Calculated properties

When γ′-TiCo3 (-2.4% biaxial strain in the (111) plane) is calculated with MEAM (force field), the V/N is 11 Å³ per atom. Experimentally, unstrained TiCo3 (Pm-3m) has a volume of 11.38 Å³/atom (diffraction). When Fe6Co2NiSi3 (Imm2, No. 44) is calculated with hybrid DFT (HSE06) (remark: doubtful: the reference from which the result counts may be unsound), the mixing energy relative to Fe2CoSi and Fe2NiSi in the F-43m structure is 5.818 meV/atom. We ran PET-OMat-S (machine-learned potential) on ordered GeS0.25Te0.75 (C2/m, No. 12) and found that its V/N is 25 Å³ per atom. When TiFe4S4 (I4/m, No. 87) is calculated with DFT (r2SCAN) (remark: doubtful), the V/N is 16 Å³ per atom. We ran r2SCAN+rVV10 on Zr3Mn3Co3Si2Ge (Imm2) (remark: doubtful: it includes the strain energy of another functional's geometry) and found that its ΔHf is -0.3 eV per atom. We ran r2SCAN+D4 on Be2ZnCdSe4 (I-4, No. 82) and found that its electron effective mass m* is 0.20 m0. We ran MACE-MPA-0 (machine-learned potential) on SrCdSn2O6 (R3, No. 146) and found that its V/N is 13 Å³ per atom. We ran PET-OMat-S (machine-learned potential) on Li2MgZnSb2 (P-4m2, No. 115) and found that its elastic modulus C44 is 27.17 GPa, its Voigt-Reuss-Hill Poisson ratio ν_VRH is 0.241, its isotropic aggregate VP is 4.141 km s⁻¹, its transverse sound velocity vt of the polycrystalline aggregate is 2.418 km s⁻¹ and its Debye temperature from elastic wave velocities is 279.4 K. We ran DFT (r2SCAN) on Bi2InTe3SeCl (Cm, No. 8) and found that its electron effective mass m* is 0.28 m0. We ran DFT (PBEsol) on VAu (P4/nmm) (on the lattice of TiAu) and found that its total magnetic moment per atom is 0.3 μB per atom. We ran PET-MAD-S 1.6 (machine-learned potential) on Sc3In2Sn (P4/mmm, No. 123) and found that its max. Γ phonon freq. (computed cell) is 232.2 cm-1. When CuAu-ordered CuInS2 (P-4m2) is calculated with hybrid DFT (HSE06), the calculated direct band gap is 1.211 eV. As measured, CuInS2 (I-42d) has a band gap of 1.5 eV (optical absorption and thermoreflectance). We ran BEEF-vdW on InGaAl3As5 (Imm2, No. 44) and found that its calculated band-gap energy is 0.7 eV. We ran hybrid DFT (HSE06) on ZrGeO4 (Cmmm) and found that its longest O–X distance (X = first-shell neighbor) is 2.116 Å. We ran HISS on Cr2Ta2C3 (C2/m) and found that its calculated band-gap energy is 0.0 eV. When β-V2O5 (+2.4% uniaxial strain along [100], other dimensions held) is calculated with MS1, the calculated band-gap energy is 1.9 eV. In experiments on unstrained V2O5 (Pmmn), the band gap is 2.23 eV. We ran r2SCAN+D3(BJ) on Cu2InAlSSe3 (P1, No. 1) (remark: doubtful: it includes the strain energy of another functional's geometry) and found that its ΔHf is -0.7 eV per atom. We ran DFT (PBEsol) on Ca3Sn2PbSe6 (C2/m) and found that its incompressibility is 54 GPa. When Rb2LuGaBrCl5 (P1, No. 1) is calculated with DFT (PBEsol), the ΔHf is -1.9 eV per atom. We ran MS1 on Ca3GeO5 (P-43m, No. 215) and found that its harmonic mean of the directional hole effective masses is 2.231 m0. When Cs2Rb2Li2BiSb (Pm, No. 6) is calculated with WC (remark: doubtful), the harmonic mean of the directional hole effective masses is 1.778 m0. When HPbSeCl (C2/m, No. 12) is calculated with DFT (LDA), the electron effective mass m* is 0.70 m0. We ran WC on LaAuOS (Cmme) and found that its harmonic mean of the directional hole effective masses is 0.285 m0. We ran DFT (PBEsol) on ordered Ba0.5Ca0.5Mg (P4/mmm, No. 123) and found that its density ρ is 2.724 g/cm³, its mean nearest-neighbour distance is 3.552 Å, its a is 5.891 Å, its lattice parameter c is 3.971 Å and its average distance from the Ca site to its 8 nearest neighbors is 3.552 Å.